1. Al2Mg in Cmcm, Cd replacing Al (next to 6 Al and 6 Mg), 1 out of 24: revTPSS density of states N(E) averaged over approximately E_F ± 0.4 eV 0.418 states/eV per atom
2. L10 NiPt: DFT-PBEsol cell volume per atom 12.8 Å³/atom
3. BIn2(001) slab in Pnnm, 7.6 Å slab: DFT-PBE ⟨d_NN⟩ 2.302 Å, slab thickness d between the centres of the outermost atoms 5.662 Å, minimum interatomic distance 2.278 Å
4. BiSbSeTe2 in R3m, sheet, 1 layer: LDA (VWN) electron effective mass m* 0.09 mₑ
5. O4TiZr(010) slab in P2_1/m, 3.8 Å slab: PBE+U calculated energy gap 4.26 eV; vs experimental value: bulk O4TiZr (alloy, Pbcn): band gap 3.65 eV (diffuse reflectance at room temperature)
6. CeO2S2Zr in R3m, isolated sheet, 1-layer: PBE+D3(BJ) (remark: doubtful) directional harmonic mean hole mass ⟨1/m_h*⟩⁻¹ 0.701 mₑ
7. O2Ti(B) in C2/m, (100) face, 11.6 Å slab: vdW-DF-cx (remark: doubtful: a label or description may not fit the structure that was computed) conduction band minimum below the vacuum level 4.16 eV; vs experimental value: TiO2 (phase not stated): electron affinity 4 eV
8. LaO2Rb in R-3m: PBE+D3(BJ) (remark: doubtful: it includes the strain energy of another functional's geometry) formation energy -2.72 eV atom⁻¹
9. Al2GaInSe3Te in Cm, isolated sheet, 1-layer: PBE+D3(BJ) cleavage energy 0.29 J/m²
10. Al2CS(11-20) slab in R3m, 5.2 Å slab: DFT-r2SCAN IP 4.45 eV
11. Mo3NbS8 in Pmm2: LDA (VWN) (remark: doubtful) density of states N(E) averaged over approximately E_F ± 0.4 eV 0.239 states/eV per atom
12. CdCl2 in R-3m: GLLB-SC calculated lowest direct bandgap 6.051 eV; vs experimental value: band gap 6.4 eV (single crystal, near-normal-incidence reflectance)
13. zinc-blende AlN: PET-OMat-S+D3(BJ) (machine-learned potential) v_L (polycrystal) 10.61 km s⁻¹, isotropic aggregate V_S 6.234 km s⁻¹, Debye temperature (elastic) 941.4 K; vs experimental value: AlN (P63mc): transverse speed of sound 6.27 km/s (ceramic, density 3.23 g/cm3); AlN (wurtzite, P63mc): longitudinal speed of sound 10127 m/s, Debye temperature 1150 K
14. MoReSe4 in Cm, isolated sheet, 1-layer: DFT (LDA) vacuum work function 4.60 eV
15. In2SSe in P6_3mc, isolated sheet, layer count 2: PBEsol+D3(BJ) (remark: doubtful) conduction band minimum below the vacuum level 4.94 eV
16. NaPb(110) slab in P4/mmm, 7.1 Å slab: DFT-PBEsol γ_surf 0.44 J/m²